First-principles data

Calculations on Ge2BiSb3Te8 in Cm with SCAN yield a calculated band gap of 0.00 eV.
Calculations on trigonal AuBrILi in P3m1, no. 156 with PBE+D3(BJ) yield a calculated band gap of 0.72 eV.
Calculations on rutile TiO2 in P42/mnm (+2% uniaxial strain along [100], other dimensions held) with HSEsol yield a calculated band gap of 3.28 eV. In experiments on unstrained TiO2 (rutile, P42/mnm), the band gap is 3.05 eV (crystalline).
With r2SCAN, we obtain for BaHfV2O7 in Imma a calculated band gap of 0.00 eV.
Calculations on B2O3 in R-3c (+1% biaxial strain in the (0001) plane) with r²SCAN+rVV10 yield a calculated band gap of 5.27 eV. In experiments on unstrained B2O3 (amorphous), the optical gap is 7.2 eV (UV absorption edge).
With GLLB-SC, we obtain for cubic STO in Pm-3m, no. 221 (using the SrHfO<sub>3</sub> cell parameters) a calculated band gap of 3.33 eV. Measurements on unstrained SrTiO3 (Pm-3m) find a band gap of 3.22 eV (ellipsometry).
With PBE0@PBE, we obtain for tetragonal ClCs<sub>4</sub>F<sub>2</sub>I in P4/m, no. 83 a calculated band gap of 5.01 eV.
Calculations on ZnHfO3 in R3c with HSE06@PBE yield a calculated band gap of 5.44 eV.
Calculations on monoclinic Al<sub>3</sub>BN<sub>4</sub> in Pm, no. 6 with PBE0 yield a calculated band gap of 6.42 eV.
With LDA (VWN), we obtain for cubic Ca<sub>2</sub>CrO<sub>6</sub>Re in Fm-3m, no. 225 (using the Sr<sub>2</sub>CrReO<sub>6</sub> cell parameters) (remark: doubtful) a calculated band gap of 0.00 eV.
With PBEsol, we obtain for monoclinic AgCu<sub>4</sub>NiSn<sub>2</sub> in Pm, no. 6 ((010) biaxial strain, ε = +1.6%) a calculated band gap of 0.00 eV.
With GW (G₀W₀@PBE), we obtain for trigonal AlBN<sub>2</sub> in P3m1, no. 156 a calculated band gap of 5.36 eV.